PET-OMAD-S (machine-learned potential) predicts that K2PdC2 (P-3m1) has an elastic constant C44 of 5.32 GPa and a Poisson's ratio (Hill average) of 0.312.
DFT (PBEsol) predicts that Li2PtAl (F-43m) has an elastic constant C44 of 66.18 GPa, a Poisson's ratio (Hill average) of 0.305, a longitudinal speed of sound in a polycrystal of 4.487 km/s, a transverse speed of sound in a polycrystal of 2.376 km/s and an elastic Debye temperature of 332.4 K.
SevenNet-l3i5 (machine-learned potential) gives Hf2ZrTiN4 (P4mm) an elastic constant C44 of 98.48 GPa, a Poisson's ratio (Hill average) of 0.296, a longitudinal speed of sound in a polycrystal of 6.505 km/s, a transverse speed of sound in a polycrystal of 3.503 km/s and an elastic Debye temperature of 517.1 K.
vdW-DF gives Au3Pb (Pm-3m) an elastic constant C44 of 11.55 GPa, a Poisson's ratio (Hill average) of 0.444, a longitudinal speed of sound in a polycrystal of 2.440 km/s, a transverse speed of sound in a polycrystal of 0.774 km/s and an elastic Debye temperature of 93.02 K.
PET-OMAD-S (machine-learned potential) predicts that brizziite (sodium antimonate) has an elastic constant C44 of 19.64 GPa, a Poisson's ratio (Hill average) of 0.296, a longitudinal speed of sound in a polycrystal of 5.023 km/s, a transverse speed of sound in a polycrystal of 2.703 km/s and an elastic Debye temperature of 379.7 K.
r2SCAN meta-GGA gives Li (Fm-3m) an elastic constant C44 of 10.87 GPa, a Drude plasma energy (mean over directions) of 6.901 eV, a resistivity times mean free path, ρλ (mean over directions) of 9.602 10⁻¹⁶ Ω m² and a Poisson's ratio (Hill average) of 0.318. Measurements on Li (Im-3m) find a plasma energy of 6.4 eV (Drude fit to optical data) and a Poisson's ratio of 0.35 (298 K, Hill average of elastic constants measured by nanoindentation).
r2SCAN meta-GGA gives ordered Ta0.5Nb0.5N (P-6m2) an elastic constant C44 of 238.1 GPa, a Poisson's ratio (Hill average) of 0.213, a longitudinal speed of sound in a polycrystal of 7.608 km/s, a transverse speed of sound in a polycrystal of 4.592 km/s and an elastic Debye temperature of 683.3 K.
PET-OMAD-S (machine-learned potential) predicts that InBP2 (P-4m2) has an elastic constant C44 of 76.26 GPa, a Poisson's ratio (Hill average) of 0.268, a Vickers hardness (empirical estimate) of 8.329 GPa, a longitudinal speed of sound in a polycrystal of 6.258 km/s, a transverse speed of sound in a polycrystal of 3.524 km/s and an elastic Debye temperature of 449.3 K.
PET-OMAD-S (machine-learned potential) gives ordered In0.5Ga0.5O (R-3m) an elastic constant C44 of 58.04 GPa, a Poisson's ratio (Hill average) of 0.255, a longitudinal speed of sound in a polycrystal of 5.765 km/s, a transverse speed of sound in a polycrystal of 3.305 km/s and an elastic Debye temperature of 467.9 K.
DFT (PBEsol) gives Heusler YPd2In an elastic constant C44 of 44.13 GPa, a Poisson's ratio (Hill average) of 0.368, a longitudinal speed of sound in a polycrystal of 4.226 km/s, a transverse speed of sound in a polycrystal of 1.931 km/s and an elastic Debye temperature of 243.9 K.
MACE-MPA-0 (machine-learned potential) gives NbCo2Ga (P4/mmm) an elastic constant C44 of 82.33 GPa, a Poisson's ratio (Hill average) of 0.331, a longitudinal speed of sound in a polycrystal of 5.572 km/s, a transverse speed of sound in a polycrystal of 2.800 km/s and an elastic Debye temperature of 396.1 K.
SevenNet-0 (machine-learned potential) gives NiCuAl3 (P3m1) an elastic constant C44 of 29.39 GPa, a Poisson's ratio (Hill average) of 0.376, a longitudinal speed of sound in a polycrystal of 6.064 km/s, a transverse speed of sound in a polycrystal of 2.707 km/s and an elastic Debye temperature of 374.0 K.